Computed values

## SrMg4Si3 in P4/mmm
LAK results
density of states within about 0.2 eV of the Fermi level: 0.060 states/eV per atom

## trinickel silicide in Pm-3m, cubic
DFT (r2SCAN) results
remark: doubtful
density of states within about 0.2 eV of the Fermi level: 0.461 states/eV per atom

## MoTiN2 in P-6m2, hexagonal, on the lattice of ZrMoN2
r2SCAN+D3(BJ)+SOC results
density of states within about 0.2 eV of the Fermi level: 0.537 states/eV per atom
mean Fermi velocity: 2.005 10⁵ m/s

## TaTiGe2Si2 in F222, orthorhombic
DFT-PBE results
density of states within about 0.2 eV of the Fermi level: 0.292 states/eV per atom

## In2AlAsBi2 in P3m1, trigonal, at 2 GPa
DFT (r2SCAN) results
density of states within about 0.2 eV of the Fermi level: 0.045 states/eV per atom

## ordered Sr0.5Ca0.5NbO3 in P4/mmm, tetragonal
optB86b-vdW results
remark: doubtful
density of states within about 0.2 eV of the Fermi level: 0.244 states/eV per atom

## RuNi in R-3m, +0.75% biaxial strain in the (0001) plane
DFT-PBE results
density of states within about 0.2 eV of the Fermi level: 1.401 states/eV per atom
mean Fermi velocity: 3.558 10⁵ m/s
energy relative to the unstrained cell: 2.240 meV/atom
mean in-plane stress, positive in tension: 3.990 GPa

## ThRu3Si2 in P6/mmm
DFT-PBEsol results
density of states within about 0.2 eV of the Fermi level: 0.640 states/eV per atom

## scandium in R-3m, rhombohedral
DFT (r2SCAN) results
density of states within about 0.2 eV of the Fermi level: 1.796 states/eV per atom
mean Fermi velocity: 2.213 10⁵ m/s

## NbSrKSbO6 in F-43m, cubic
DFT (r2SCAN) results
density of states within about 0.2 eV of the Fermi level: 0.148 states/eV per atom

## NiFeMn in Imm2, orthorhombic, -1.2% biaxial strain in the (001) plane
DFT-PBEsol results
remark: doubtful: the average over energy may be far from the value at the Fermi level itself, and can even change the other way
density of states within about 0.2 eV of the Fermi level: 1.457 states/eV per atom

## Mo2WTaN4 in P3m1, trigonal, -1.5% uniaxial strain along [0001]
DFT-PBEsol results
density of states within about 0.2 eV of the Fermi level: 0.345 states/eV per atom
energy relative to the unstrained cell: 5.236 meV/atom
uniaxial stress, positive in tension: -10.46 GPa

## Pb4HgPd in I422, tetragonal, -1% uniaxial strain along [001]
DFT (r2SCAN) results
density of states within about 0.2 eV of the Fermi level: 0.393 states/eV per atom
energy relative to the unstrained cell: 0.416 meV/atom
uniaxial stress, positive in tension: -0.450 GPa

## SnRu3Nb3GeSi2 in Pm, monoclinic
rev-vdW-DF2 results
density of states within about 0.2 eV of the Fermi level: 0.560 states/eV per atom

## hcp Ag in P63/mmc, +3% biaxial strain in the (0001) plane
DFT-PBE results
density of states within about 0.2 eV of the Fermi level: 0.284 states/eV per atom
mean Fermi velocity: 13.07 10⁵ m/s

## B2 CdAu
LDA (VWN) results
density of states within about 0.2 eV of the Fermi level: 0.249 states/eV per atom
mean Fermi velocity: 15.32 10⁵ m/s

## PtCu6 in R-3m, -1% biaxial strain in the (0001) plane
WC results
density of states within about 0.2 eV of the Fermi level: 0.330 states/eV per atom

## AlB3N2Sb2 in P3m1, trigonal, at 1 GPa
DFT-PBE results
density of states within about 0.2 eV of the Fermi level: 0.222 states/eV per atom

## Cu3Ti-type SnCu3
LDA (VWN) results
density of states within about 0.2 eV of the Fermi level: 0.263 states/eV per atom

## Co3VN in Pm-3m, cubic, +1.5% biaxial strain in the (001) plane
RPBE results
density of states within about 0.2 eV of the Fermi level: 1.014 states/eV per atom
spin polarisation near the Fermi level: 35.28 %
largest spin moment on one atom: 1.421 μB

## NaGa4 in I4/mmm, -1.2% biaxial strain in the (001) plane
PBE+D3(BJ) results
density of states within about 0.2 eV of the Fermi level: 0.200 states/eV per atom
energy relative to the unstrained cell: 1.968 meV/atom
mean in-plane stress, positive in tension: -1.296 GPa

## PtNbSe4 in P2/m, monoclinic
r2SCAN+rVV10 results
density of states within about 0.2 eV of the Fermi level: 0.559 states/eV per atom

## MnPtSb in F-43m
DFT-PBE results
density of states within about 0.2 eV of the Fermi level: 0.258 states/eV per atom
mean Fermi velocity: 7.927 10⁵ m/s
spin polarisation near the Fermi level: 85.67 %
largest spin moment on one atom: 3.725 μB
expt.: ordered moment 4.02 μB (for Mn, XMCD sum rules)

## B2 HgCa
DFT (r2SCAN) results
density of states within about 0.2 eV of the Fermi level: 0.510 states/eV per atom
mean Fermi velocity: 8.907 10⁵ m/s